DFT results

MoFe₃ in Cmcm, No. 63 by MACE-MPA-0 (machine-learned potential) (remark: without LO-TO splitting) -> highest optical phonon frequency at Γ 236 cm^-1
Au7Cu2In2 in C2/m by MACE-MPA-0 (machine-learned potential) (remark: without LO-TO splitting) -> highest optical phonon frequency at Γ 188 cm^-1
ZrTeHI in R3m, No. 160 by rVV10 (remark: without LO-TO splitting) -> highest optical phonon frequency at Γ 881 cm^-1
Y₂AuPd₃ in P4mm, No. 99 by HSE12 (remark: without LO-TO splitting) -> highest optical phonon frequency at Γ 168 cm^-1
MoRh3Al2 in P4/mmm by HSE (remark: without LO-TO splitting) -> highest optical phonon frequency at Γ 396 cm^-1
MnIrCuZn in F-43m, No. 216 by PET-OMat-S (machine-learned potential) (remark: not the ground state; without LO-TO splitting) -> highest optical phonon frequency at Γ 216 cm^-1
Cd₃ZnTe₄ in R3m, No. 160 by Stillinger-Weber (force field) (remark: without LO-TO splitting) -> highest optical phonon frequency at Γ 261 cm^-1
UCo₂Ge₂ in I4/mmm, No. 139, biaxial ε∥ = +2.4%, (001) plane by SevenNet-l3i5 (machine-learned potential) (remark: without LO-TO splitting) -> highest optical phonon frequency at Γ 265 cm^-1
TaCu3 in P63/mmc by vdW-DF-cx (remark: without LO-TO splitting) -> highest optical phonon frequency at Γ 245 cm^-1
nickeline (nickel monoarsenide) in P6₃/mmc, No. 194, biaxial ε∥ = +3%, (10-10) plane by PET-OMat-S (machine-learned potential) (remark: without LO-TO splitting) -> highest optical phonon frequency at Γ 235 cm^-1
CdHgSSe in P3m1, -2.4% biaxial strain in the (0001) plane, other dimensions held by GGA-PBEsol (remark: without LO-TO splitting) -> highest optical phonon frequency at Γ 272 cm^-1
cubic antiperovskite Sr₃SiO by vdW-DF-C09 (remark: without LO-TO splitting) -> highest optical phonon frequency at Γ 307 cm^-1
CoNi₂Cu₃Sn₆ in P3m1, No. 156 by MACE-MPA-0 (machine-learned potential) (remark: without LO-TO splitting) -> highest optical phonon frequency at Γ 217 cm^-1
Sc10Sb3P5Te2 in Amm2 by MACE-MPA-0 (machine-learned potential) (remark: without LO-TO splitting) -> highest optical phonon frequency at Γ 334 cm^-1
BaCa₂ZnSi₂O₈ in P-3m1, No. 164 by rigid-ion Morse (force field) (remark: without LO-TO splitting) -> highest optical phonon frequency at Γ 977 cm^-1
CaY2Pt3 in P4/mmm by PET-OMat-S (machine-learned potential) (remark: without LO-TO splitting) -> highest optical phonon frequency at Γ 205 cm^-1
Zr₂TiS₃Se₃ in R3, No. 146 by PET-MAD-S 1.6+D3(BJ) (machine-learned potential) (remark: without LO-TO splitting) -> highest optical phonon frequency at Γ 323 cm^-1
IrCr2AsO8 in Cmmm by MACE-MPA-0 (machine-learned potential) (remark: without LO-TO splitting) -> highest optical phonon frequency at Γ 763 cm^-1
CaSnTeO6 in P312 by GGA-PBEsol (remark: without LO-TO splitting) -> highest optical phonon frequency at Γ 666 cm^-1
Zr₃TiBi₄ in P3m1, No. 156 by GGA-PBEsol (remark: without LO-TO splitting) -> highest optical phonon frequency at Γ 219 cm^-1
cubic scandium(III) fluoride, under uniaxial strain of -3% in the [110] direction, other dimensions fixed by GGA-PBEsol (remark: without LO-TO splitting) -> highest optical phonon frequency at Γ 525 cm^-1; vs expt.: unstrained ScF3 (Pm-3m): highest zone-centre phonon = 520 cm⁻¹ (powder, infrared absorption band)
Cd₇Al in Fm-3m, No. 225 by PBEsol+D3(BJ)-ATM (remark: without LO-TO splitting) -> highest optical phonon frequency at Γ 189 cm^-1
Nb2SN in P63/mmc by PET-OMat-S (machine-learned potential) (remark: without LO-TO splitting) -> highest optical phonon frequency at Γ 507 cm^-1
FeGe₂SeTe₂ in Immm, No. 71 by PET-OMat-S (machine-learned potential) (remark: not the ground state; without LO-TO splitting) -> highest optical phonon frequency at Γ 160 cm^-1
TiCu₃Al in Cmcm, No. 63 by MACE-MPA-0 (machine-learned potential) (remark: without LO-TO splitting) -> highest optical phonon frequency at Γ 295 cm^-1
Mg₂VSb₃ in Cmcm, No. 63 by SevenNet-l3i5 (machine-learned potential) (remark: without LO-TO splitting) -> highest optical phonon frequency at Γ 284 cm^-1
Hf2MnNi2 in Immm by MACE-MPA-0 (machine-learned potential) (remark: without LO-TO splitting) -> highest optical phonon frequency at Γ 251 cm^-1
Cs₂AgSiBr₅Cl in I4mm, No. 107 by GGA-PBEsol (remark: without LO-TO splitting) -> highest optical phonon frequency at Γ 254 cm^-1
BaAgZn₂ in R-3m, No. 166 by HSE (remark: without LO-TO splitting) -> highest optical phonon frequency at Γ 152 cm^-1
BaCdPF in P4/nmm by GGA-PBEsol (remark: without LO-TO splitting) -> highest optical phonon frequency at Γ 291 cm^-1
VCu₆In in P4/mmm, No. 123 by MACE-MPA-0 (machine-learned potential) (remark: not the ground state; without LO-TO splitting) -> highest optical phonon frequency at Γ 211 cm^-1
Cs4SnO4 in C2/m by MACE-MPA-0 (machine-learned potential) (remark: doubtful: it relaxed to a cell whose proportions differ from the given one's by over 8%; without LO-TO splitting) -> highest optical phonon frequency at Γ 544 cm^-1